compound  symmetry  system  method  remark  result  experiment
Sc2TeSe  P-6m2  -  HSEsol  -  calculated band gap 0.00 eV  -
Nb2Pd  Fmmm  -0.5% biaxial strain in the (100) plane  HSE12s  -  volume 16.5 Å³ per atom  -
Pb₂Ge₃Si₃  #6  -  HSE12s+SOC  -  volume 25.2 Å³ per atom  -
RbCu₂VS₄  #40  -  optB88-vdW  -  calculated band gap 1.17 eV  band gap = 1.45 eV (optical measurement)
Ti₃RuCu₄  #123  -  LDA (VWN)  -  magnetic moment 0.00 μB per atom  -
SrCuAgGeS₃Se  #1  under 2 GPa  PET-OMAD-S (machine-learned potential)  -  lowest optical phonon at the zone centre (negative if imaginary) 44.02 cm⁻¹  -
Mg₃Ga₂O₆  #160  -  GAM  doubtful: it includes the strain energy of another functional's geometry  formation energy -1.97 eV per atom  -
Ba₂ScO₃F  #129  -  SG4  -  volume 16.4 Å³ per atom  -
K₂MgSiTe₄  #82  -  WC  -  electron effective mass 0.76 electron masses  -
BaMgIn3  I-4m2  -  M06-SX  -  density of states within about 0.2 eV of the Fermi level 0.231 states/eV per atom  -
LiZn2GaMg  I-4m2  -  PBEsol  -  volume 18.6 Å³ per atom  -
AgZnPO₄  #82  biaxially strained by +0.8% in the (001) plane  revM06  -  calculated smallest direct gap 6.359 eV; energy relative to the unstrained cell 0.256 meV/atom; mean in-plane stress, positive in tension 0.426 GPa  -
tetragonal PbTiO₃  -  [100]–[001] shear strain: +2.4%  HSE06  -  calculated smallest direct gap 3.884 eV  -
TiNiGe  #62  [010] axis strained uniaxially by +2%  r2SCAN  without LO-TO splitting  highest zone-center phonon 306 cm⁻¹  -
CdGaAsO  #160  -  MACE-MPA-0 (machine-learned potential)  -  formation energy -0.76 eV per atom  -
AlB₃SbAs₃  #6  -  PET-OMat-S (machine-learned potential)  -  elastic Debye temperature 484.5 K  -
BaCaIr₂N₂  #115  -  PET-MAD-S 1.6 (machine-learned potential)  -  shear modulus (Hill average) 44.22 GPa; Young's modulus (Hill average) 117.5 GPa; elastic constant C11 371.6 GPa; elastic constant C12 47.09 GPa; elastic constant C13 61.88 GPa; elastic constant C33 106.1 GPa  -
Mn2CoGa  F-43m  +2.4% biaxial strain in the (111) plane, other dimensions held  r2SCAN  -  magnetic moment 2.01 μB per atom  unstrained Mn2CoGa (F-43m): saturation moment per atom = 0.5125 μB (polycrystal, 5 K, SQUID VSM magnetisation)
Cd₃Zn₂S₄Te  #44  -  PBEsol  -  formation energy -0.61 eV per atom  -
Mo₃S₂Te₄  #156  -  r2SCAN+rVV10  -  volume 22.9 Å³ per atom  -
Nb4N5  I4/m  -  PBEsol+DMFT  -  calculated band gap 0.00 eV  -
Sr₄SnSi₂GeO₁₂  #1  -  r2SCAN  -  formation energy -2.79 eV per atom  -
BeHg₃S₄  #215  -  PBEsol  doubtful  mean electronic relative permittivity 9.902; mean lattice thermal conductivity at 300 K 1.354 W/(m K); mean lattice thermal conductivity at 300 K with a single isotope of each element 1.357 W/(m K); long-wavelength refractive index (mean over directions) 3.147  -
LaFBr₂  #194  +1.5% uniaxial deformation along [112̄0], cell otherwise fixed  PET-MAD-S 1.6+D3(BJ) (machine-learned potential)  -  lowest optical phonon at the zone centre (negative if imaginary) 18.55 cm⁻¹  -